Calculated properties

According to RPBE, Pd2Co3 (C2/m) has a magnetic moment per atom of 1.19 μB per atom.
According to LDA, a free-standing 2D crystal of 1T-CrTe₂ (2 layers) has a magnetic moment per atom of 0.79 μB per atom.
At the revPBE level, Ni (Fm-3m) shows a magnetic moment per atom of 0.62 μB per atom. As measured, it has a saturation moment per atom of 0.62 μB (experimental value quoted from the CRC Handbook).
According to r²SCAN, NiFeB (Fmmm) has a magnetic moment per atom of 0.84 μB per atom.
According to GGA-PBEsol, Co₃Ru₄(112̄0) surface (R3̄m) (3.9 Å film) has a magnetic moment per atom of 0.59 μB per atom.
At the GGA-PBEsol level, the (100) surface of VNbO4 (Imm2) (8.0 Å film) shows a magnetic moment per atom of 0.33 μB per atom.
According to optB86b-vdW, NiVSi(110) surface (F4̄3m) (9.6 Å film) has a magnetic moment per atom of 0.00 μB per atom.
At the GGA-PBEsol level, the (010) surface of Mn2Fe3 (Fmmm) (7.8 Å film) shows a magnetic moment per atom of 1.81 μB per atom.
According to r²SCAN, a (001) surface slab of AlCuCo₂ (about 8 Å thick (on the ordered crystal's own axes), with In for the outermost Al) has a magnetic moment per atom of 0.82 μB per atom.
According to GGA-PBE, CoZrH₃(100) surface (Cmcm) (5.3 Å film) has a magnetic moment per atom of 0.12 μB per atom.
According to GGA-PBEsol, Al₃CoTaTi (Amm2) has a magnetic moment per atom of 0.11 μB per atom.
At the GGA-PBE level, L12 Pt₃Mn (Pm3̄m) shows a magnetic moment per atom of 1.07 μB per atom. As measured, it has a net moment of 1.01 μB/atom (give or take 0.08, on a bulk sample).
At the GGA-PBE level, the (001) surface of Fe2N (Pbcn) (9.5 Å film) shows a magnetic moment per atom of 1.15 μB per atom.
At the HSE03 level, Al₂FeF₉ (P3̄m1) shows a magnetic moment per atom of 0.42 μB per atom.
According to r²SCAN, a (101̄0) surface slab of RhK₂F₆ (about 10 Å thick, with Na for the outermost K) has a magnetic moment per atom of 0.11 μB per atom.
According to GGA-PBEsol, the (001) surface plane of VO₂(R) (4.2 Å film) has a magnetic moment per atom of 0.11 μB per atom.